DFT results

According to SevenNet-l3i5 (machine-learned potential), Sr2Ta2O7 (space group No. 36) (remark: doubtful) has a V/N of 14.4 A^3/atom. As measured, Sr2Ta2O7 (Cmc21) has a volume of 13.84 Å³/atom (diffraction). At the PET-OMat-S (machine-learned potential) level, TaTi2 (space group No. 227) shows a V/N of 17.4 A^3/atom. According to r2SCAN+D3(BJ), NpO2F2 (space group No. 166) has a V/N of 15.5 A^3/atom. At the BEEF-vdW level, RbNa5As2 (space group No. 71) shows a V/N of 33.1 A^3/atom. According to hybrid DFT (HSE06), Hg2Cd6S7Se (space group No. 156) has a V/N of 26.1 A^3/atom. At the DFT-PBEsol level, Rb4NaLiB2P4 (space group No. 8) shows a V/N of 27.2 A^3/atom. According to DFT (LDA), In5AlAs4Sb2 (space group No. 156) has a V/N of 28.9 A^3/atom. According to DFT (r2SCAN), Ti4TaCrGe4 (space group No. 156) has a V/N of 18.7 A^3/atom. According to DFT-PBEsol, TiHfN2 (space group No. 166) has a V/N of 10.4 A^3/atom. At the r2SCAN+D3(BJ) level, C8H6N2O2S4 (space group P-1) shows a V/N of 12.2 A^3/atom. In the lab, it shows a volume of 12.81 Å³/atom (298 K, diffraction). According to DFT (r2SCAN), 75R-SiC has a V/N of 10.3 A^3/atom. In experiments on it, the volume is 10.36 Å³/atom (diffraction). At the r2SCAN+rVV10 level, C2H2Cl4 (space group No. 14) (pressurized to 0.5 GPa) shows a V/N of 16.7 A^3/atom.